Rb2CdSe2O6 (space group R-3m), Sb substituting for Se, 1 in 6 / HSE06 / lattice constant a: 5.848 Å / lattice constant c: 19.87 Å / mean distance from the doped site to its 3 nearest neighbours: 1.878 Å / change in volume per atom: 2.113 %
YScInN3 (space group Pmmn), Sn_In defect, 1 out of 8 / r2SCAN / lattice constant a: 3.306 Å / lattice constant b: 4.730 Å / lattice constant c: 9.883 Å / mean distance from the doped site to its 6 nearest neighbours: 2.285 Å / change in volume per atom: -0.195 %
InGa7Te4S4 (space group P3m1), I substituting for Te (site 2 of 4), 1 in 12 / r2SCAN+D3(BJ) / lattice constant a: 3.864 Å / lattice constant c: 32.70 Å / mean distance from the doped site to its 3 nearest neighbours: 2.775 Å / change in volume per atom: -0.152 %
TaNbRu4Rh2 (space group Pmm2) / r2SCAN / lattice constant a: 3.875 Å / lattice constant b: 3.881 Å / lattice constant c: 7.702 Å
chalcopyrite CuGaSe2 (space group I-42d), Ru substituting for Ga, 1 in 8 / r2SCAN / lattice constant a: 5.614 Å / lattice constant c: 11.04 Å / mean distance from the doped site to its 4 nearest neighbours: 2.401 Å / change in volume per atom: -0.435 %
delafossite AgAlO2 (space group R-3m) / r2SCAN / lattice constant a: 2.880 Å / lattice constant c: 18.39 Å / density: 6.293 g/cm³ / mean distance to the nearest neighbour: 1.966 Å / shortest distance between two atoms: 1.917 Å; vs measured: a = 2.887, c = 18.316 Å (3-layer polytype, powder XRD)
B2 NiMn / r2SCAN / lattice constant a: 2.920 Å; vs measured: a = 2.97 Å (β, cubic, powder, precipitate isolated from aged Fe-Ni-Mn martensite, X-ray diffraction)
Mn3RhN (space group P-4m2), Ni_Rh defect, 1 out of 8 / r2SCAN / lattice constant a: 3.941 Å / lattice constant c: 3.878 Å / mean distance from the doped site to its 12 nearest neighbours: 2.760 Å / change in volume per atom: -0.426 %
ordered Cd0.25Zn0.75O (space group R-3m), Al_Zn defect (site 2 of 2), dopant: Al, 8.33% / r2SCAN / lattice constant a: 3.076 Å / lattice constant c: 30.76 Å / mean distance from the doped site to its 6 nearest neighbours: 1.979 Å / change in volume per atom: 0.096 %
Mg2CdZnTe4 (space group I-42m) / r2SCAN / lattice constant a: 6.430 Å / lattice constant c: 25.39 Å
rock-salt ScN (space group Fm-3m), Cd substituting for Sc, 1 in 27 / r2SCAN / lattice constant a: 4.508 Å / mean distance from the doped site to its 6 nearest neighbours: 2.370 Å / change in volume per atom: 0.635 %
La5Ag3 (space group P4/mmm), Hf_La defect (next to 8 Ag and 6 La), 1 out of 20 / r2SCAN / lattice constant a: 3.755 Å / lattice constant c: 16.71 Å / mean distance from the doped site to its 14 nearest neighbours: 3.316 Å / change in volume per atom: -1.549 %
UOs2Si2 (space group Fmmm), Sb_Si defect, 1 out of 16 / PBEsol / lattice constant a: 5.828 Å / lattice constant b: 5.839 Å / lattice constant c: 9.611 Å / mean distance from the doped site to its 5 nearest neighbours: 2.559 Å / change in volume per atom: 1.530 %
Sc2PSe (space group Pmmn) / r2SCAN / lattice constant a: 3.793 Å / lattice constant b: 5.367 Å / lattice constant c: 7.708 Å / density: 4.230 g/cm³ / mean distance to the nearest neighbour: 2.612 Å / mean distance from Se to its 6 nearest neighbours: 2.779 Å
Ag4HgGe2S7 (space group Cc), Si substituting for Ge (site 1 of 2), 1 in 4 / r2SCAN / lattice constant a: 17.53 Å / lattice constant b: 6.786 Å / lattice constant c: 10.58 Å / mean distance from the doped site to its 4 nearest neighbours: 2.146 Å / change in volume per atom: -1.034 %
Co3Pt4Ni (space group I4/mmm) / r2SCAN / lattice constant a: 3.807 Å / lattice constant c: 14.69 Å / density: 15.85 g/cm³ / mean distance to the nearest neighbour: 2.636 Å / shortest distance between two atoms: 2.634 Å
Pt2Cu3 (space group C2/m), Co substituting for Pt, 1 in 12 / r2SCAN / lattice constant a: 8.248 Å / lattice constant b: 3.772 Å / lattice constant c: 5.839 Å / mean distance from the doped site to its 12 nearest neighbours: 2.615 Å / change in volume per atom: -0.923 %
Ge8Ru2AsP7 (space group P1), close pair / HSE06 / lattice constant a: 8.913 Å / lattice constant b: 9.473 Å / lattice constant c: 9.833 Å / shortest distance between the two As atoms: 3.379 Å
Ba2PtCu (space group R3m) / r2SCAN / lattice constant a: 4.499 Å / lattice constant c: 25.28 Å
chalcopyrite CdSnP2, Ni_Cd defect, dopant: Ni, 25% / r2SCAN / lattice constant a: 5.801 Å / lattice constant c: 11.45 Å / mean distance from the doped site to its 4 nearest neighbours: 2.215 Å / change in volume per atom: -5.651 %
In4GaAl2P7 (space group Imm2) / r2SCAN / lattice constant a: 4.034 Å / lattice constant b: 4.037 Å / lattice constant c: 40.15 Å
Mo3S5Te, two-dimensional structure / PBEsol / lattice constant a: 3.200 Å / lattice constant b: 16.52 Å / height between the outermost atoms: 3.538 Å
TiPt2Cu (space group P4/mmm), Li_Cu defect, 1 out of 8 / r2SCAN / lattice constant a: 3.236 Å / lattice constant c: 5.523 Å / mean distance from the doped site to its 10 nearest neighbours: 2.678 Å / change in volume per atom: -0.119 %
alpha-CTa2 (space group P-3m1) / r2SCAN / lattice constant a: 3.113 Å / lattice constant c: 4.947 Å; vs measured: a = 3.104, c = 4.939 Å (anti-CdI2 type, neutron powder diffraction)
Bi3O4Br (space group P4/mmm), Cd_Bi defect (8-fold site), 1 out of 12 / r2SCAN / lattice constant a: 3.926 Å / lattice constant c: 9.313 Å / mean distance from the doped site to its 8 nearest neighbours: 2.433 Å / change in volume per atom: -1.523 %
Ru2PtAg (space group Cm) / r2SCAN / lattice constant a: 4.737 Å / lattice constant b: 2.735 Å / lattice constant c: 9.321 Å
KB2SbO6 (space group R-3), Ti_Sb defect, 1 out of 4 / HSE06 / lattice constant a: 4.931 Å / lattice constant c: 18.11 Å / mean distance from the doped site to its 6 nearest neighbours: 1.933 Å / change in volume per atom: 0.103 %
La2Pd4InAl3 (space group C222), Zn_Al defect (5-fold site), 1 out of 9 / r2SCAN / lattice constant a: 6.328 Å / lattice constant b: 6.403 Å / lattice constant c: 10.10 Å / mean distance from the doped site to its 5 nearest neighbours: 2.563 Å / change in volume per atom: -0.100 %
BiInO3 (space group Pnma), Cd_Bi defect, 1 out of 8 / r2SCAN / lattice constant a: 5.971 Å / lattice constant b: 8.111 Å / lattice constant c: 5.607 Å / mean distance from the doped site to its 3 nearest neighbours: 2.238 Å / change in volume per atom: -1.162 %
Ir3Rh3Ti2 (space group Pmmm) / r2SCAN / lattice constant a: 3.832 Å / lattice constant b: 3.843 Å / lattice constant c: 7.663 Å / density: 14.44 g/cm³ / mean distance to the nearest neighbour: 2.708 Å / mean distance from Ti to its 12 nearest neighbours: 2.712 Å
Nb2WMoSe8 (space group P-6m2), Bi_Nb defect, 1 out of 6 / r2SCAN+D3(BJ) / lattice constant a: 3.418 Å / lattice constant c: 25.91 Å / mean distance from the doped site to its 6 nearest neighbours: 2.836 Å / change in volume per atom: 2.759 %
BaY4In5 (space group P4/mmm) / r2SCAN / lattice constant a: 3.833 Å / lattice constant c: 19.43 Å / density: 6.206 g/cm³ / mean distance to the nearest neighbour: 3.292 Å / shortest distance between two atoms: 3.232 Å